DFT results

HSE06 gives the (110) surface of RuGe (Pm-3m) (4.3 Å film) a calculated electronic band gap of 0.0 eV. Measurements on bulk RuGe (B20 cubic, P213) find a band gap of 0.15 eV (ceramic, electrical resistivity).